compound  symmetry  case  theory  volume [Å³ per atom]  experimental value
Rb3LuCl6  R-3  -  r2SCAN  34.6  -
CsBeBrCl2  Cc  -  PBEsol  31.2  -
BaAgZn2Ga  Imm2  -  PBEsol  21.8  -
CaMgGe  F-43m  -  r2SCAN  25.7  -
ZnCdSi2P3As  P1  -  HSE06  20.8  -
Cd2Zn2S3Se  Pmm2  -  SCAN  22.9  -
HfSeTe  P3m1  under an applied pressure of 6 GPa  r2SCAN+D3(BJ)  24.4  -
YHfN  P-6m2  -  SevenNet-l3i5 (machine-learned potential)  17.9  -
Ag2HgGeS4  I-42m  (001) biaxial strain, ε = -3%  HSE06  22.8  -
Fe2NiZnC  P4/mmm  -  PET-OMat-S (machine-learned potential)  10.6  -
SrSn2SbAs  C2/m  -  r2SCAN+rVV10  29.9  -
GeS2 (germanium disulphide)  P42/nmc  -  MACE-MPA-0+D3(BJ) (machine-learned potential)  22.0  GeS2 (I-42d): volume 22.88 Å³/atom (diffraction)
BaAu2Sn  R-3m  -  WC  27.2  -
Pt3Ag  I4/mmm  -  r2SCAN  15.6  Pt3Ag (Pm-3m): volume 14.83 Å³/atom (diffraction)
Bi2Se2IBr  Pm  -  rVV10  34.3  -
HfNb2  Cmcm  -  HISS  19.5  -